DFT results

compound	space group	case	experiment	functional	result
zinc-blende GaP	F-43m	-	smallest direct gap 2.78 eV (zincblende, 300 K)	WC	computed smallest valence-to-conduction band gap at the same k-point 1.774 eV
CoNa5O2S	No. 123	-1.5% biaxial strain in the (001) plane	unstrained CoNa5O2S (P4/mmm): volume 18.92 Å³/atom (diffraction)	GGA-PBE	volume per atom 18.7 Å3/atom
TiPdGe	P-62m	-	-	LDA	D(E) averaged from about 0.2 eV below to about 0.2 eV above EF 0.506 states/eV per atom
C5GeSi6	No. 8	-0.8% uniaxial strain along [001]	-	GGA-PBEsol	D(E) averaged from about 0.4 eV below to about 0.4 eV above EF 0.083 states/eV per atom; energy relative to the unstrained structure 0.759 meV/atom; uniaxial tensile stress (negative in compression) -2.601 GPa